Computed values

Calculations on the (11-20) surface of Al2AsSb (R3m) (12.7 Å film) with MACE-MPA-0 (machine-learned potential) yield a surface energy of 0.52 J/m2.

Calculations on a lead-on-indium substitution (Pb(In)) (next to 1 As and 3 Sb) in In₂AlAsSb₂ (P3m1, #156) (+2% biaxial strain in the (0001) plane (indexed on the ordered cell), 1 in 8) with PBEsol yield a lattice constant a of 4.516 Å, a lattice constant c of 10.81 Å, a mean distance from the doped site to its 4 nearest neighbours of 2.875 Å and a change in volume per atom of 0.960 %.

With PBE, we obtain for neutral nickel on the boron site (Ni(B)) in LaNi₂B₂C (I4/mmm, #139) (simulation box of 30 atoms) a density of states within about 0.4 eV of the Fermi level of 0.392 states/eV per atom.

With r2SCAN, we obtain for a neutral hafnium vacancy (V(Hf)) (site 1 of 2) in Ni3Ti-type HfPd₃ (simulation box of 32 atoms) a mean outward shift of the defect site's first shell of neighbours of -0.017 Å and a largest shift of a host atom of 0.166 Å.

With PBE, we obtain for Al substituting for Zn in ZnSiO3 (Imm2) (25% Al) (remark: doubtful) a net spin moment of the cell of 0.468 μB and a largest spin moment on one atom of 0.076 μB.

With PBEsol, we obtain for Hf₂ZrAl (Pmm2, #25) a computed band gap of 0.00 eV.

With MACE-MPA-0+D3(BJ) (machine-learned potential), we obtain for neutral lithium on the niobium site (Li(Nb)) in LiGeNbO₅ (Pnma, #62) (32-atom simulation cell, with respect to the elemental phases) a formation energy of 10.93 eV.

With HSE06, we obtain for Mg₄Se₃Te(010) (Cm, #8) (10.7 Å slab) a computed band gap of 3.35 eV.

Calculations on ZnSnSb2 (P-4m2) with PBEsol yield a density of states within about 0.2 eV of the Fermi level of 0.301 states/eV per atom and a mean Fermi velocity of 6.152 10⁵ m/s.

With rSCAN, we obtain for CuInSnO4 (Imma) a net magnetic moment of 0.04 μB/atom.

Calculations on FeCoPtNi(110) (Pmm2, #25) (8.4 Å slab) with PBEsol yield a mean distance to the nearest neighbour of 2.472 Å, a distance between the film's outermost nuclei of 6.355 Å and a shortest distance between two atoms of 2.445 Å.

With PBE+D3(BJ), we obtain for a free-standing 2D crystal of NiSe (P4/nmm, #129) (4 ML) a density of states within about 0.2 eV of the Fermi level of 1.186 states/eV per atom.

With RPBE, we obtain for HfTi₂N₃ (Immm, #71) a computed band gap of 0.00 eV.

Calculations on In₃P₂As (I4̄m2, #119) with HSE06 yield a computed band gap of 1.01 eV.

Calculations on an antimony-on-vanadium substitution (Sb(V)) in VNbCN (R3m, #160) (14.3% Sb-doped) with PBE yield a lattice constant a of 3.082 Å, a lattice constant c of 15.23 Å, a mean distance from the doped site to its 6 nearest neighbours of 2.200 Å and a change in volume per atom of 3.717 %.

With MS2, we obtain for zinc-blende InAs (F-43m) a computed gap between filled and empty levels of 0.020 eV.

Calculations on a free-standing 2D crystal of Bi₄Sb₂Te₉ (C2/m, #12) (layer number N = 1) with r²SCAN+D3(BJ) yield an ionization energy of 5.31 eV.

Calculations on the (010) surface of TaNbO5 (P21/m) (3.9 Å film) with MACE-MPA-0 (machine-learned potential) yield a surface energy of 0.55 J/m2.

With SevenNet-0+D3(BJ) (machine-learned potential), we obtain for Sc₃Al₂N₅ (C2/m, #12) a volume of 10.2 Å³/atom.

Calculations on FeCo (R3̄m, #166) with MACE-MPA-0 (machine-learned potential) yield a volume of 11.7 Å³/atom. When FeCo (Pm-3m) is measured, the volume is 11.66 Å³/atom (diffraction).

With WC, we obtain for a neutral phosphorus vacancy (V(P)) (next to 3 Al and 1 Ga) in GaAlP₂ (R3m, #160) (28-atom simulation cell, with respect to the elemental phases) (remark: doubtful: it includes the strain energy of another functional's geometry) a formation energy of 3.92 eV.

Calculations on a sheet of Ge2SSe (P21/m) (2 layers) with PBE yield an electron affinity of 3.57 eV.

With r²SCAN+rVV10, we obtain for a nitrogen-on-oxygen substitution (N(O)) in RbCOF₃ (P2₁/c, #14) (1 out of 4) a computed widest gap near the Fermi level of 3.696 eV and a computed gap between filled and empty levels of 1.679 eV.

With PW91, we obtain for a neutral yttrium vacancy (V(Y)) in LaYO₃ (P3m1, #156) (30-atom simulation cell, with respect to the elemental phases) (remark: doubtful: it includes the strain energy of another functional's geometry) a formation energy of 12.87 eV.

Calculations on ScAlN₂(112̄0) (P3m1, #156) (6.7 Å slab) with PBEsol yield a mean distance to the nearest neighbour of 1.888 Å, a distance between the film's outermost nuclei of 5.221 Å and a shortest distance between two atoms of 1.815 Å.

Calculations on the (100) surface of Ge4Si (C2/m) (17.1 Å film, hydrogen-capped) with PBE (remark: doubtful: the cell's symmetry or starting geometry may have kept it from a lower structure) yield an ionization energy of 4.40 eV.

Calculations on CuPt-type InAlP₂(112̄0) (4.0 Å slab) with PBE yield an ionization energy of 5.96 eV.

With PBE0@PBE, we obtain for Sr₂HfZrO₆ (P4/mmm, #123) a computed band gap of 6.09 eV.

With r2SCAN, we obtain for a neutral silicon vacancy (V(Si)) in SiGe₂N₄ (I4̄2d, #122) (simulation box of 28 atoms) a computed widest gap near the Fermi level of 1.378 eV and a computed gap between filled and empty levels of 0.774 eV.

With SevenNet-0 (machine-learned potential), we obtain for a neutral Li interstitial in CdS (I-4m2) (under -0.5% of biaxial strain in the (001) plane, 32-atom cell, S-rich) a formation energy of -1.52 eV.

Calculations on a thin film exposing the (110) face of TiAu (thickness t ≈ 7 Å) with LDA yield a net magnetic moment of 0.31 μB/atom.

Calculations on a lithium-on-germanium substitution (Li(Ge)) in a sheet of GeTiO₃ (1 out of 6) with PBEsol yield a lattice constant a of 5.017 Å, a height between the outermost atoms of 4.039 Å, a mean distance from the doped site to its 3 nearest neighbours of 1.913 Å and a change in area per atom of 1.415 %.